DFT results

crystal & space group & system & functional & remark & result & expt. \\
\hline
rhombohedral WSTe & R3m, No. 160 & - & PBE & doubtful: it includes the strain energy of another functional's geometry & formation energy -0.37 eV atom⁻¹ & - \\
double perovskite Ba2CoO6W & - & - & PET-OMat-S (machine-learned potential) & - & average volume per atom 13.9 Å³ per atom & volume 13.33 Å³/atom (diffraction) \\
SiV$_{2}$MoO$_{10}$ & - & 2D sheet, +3% in-plane uniaxial strain perpendicular to the shortest lattice vector, other dimensions fixed & LDA & - & ionization energy 8.45 eV & - \\
Au3In2 & P-3m1 & +1% uniaxial strain along [11-20] & PBE & - & a-axis lattice constant 4.674 Å; lattice parameter c 5.761 Å; crystal density 12.38 g/cc; mean distance to the closest neighbouring atom 2.832 Å; minimum first-shell coordination distance d$_{min}$ of In 2.810 Å; maximum first-shell In–neighbour separation r$_{max}$ 3.453 Å & unstrained Au3In2 (P-3m1): a = 4.537, c = 5.659 Å (X-ray diffraction) \\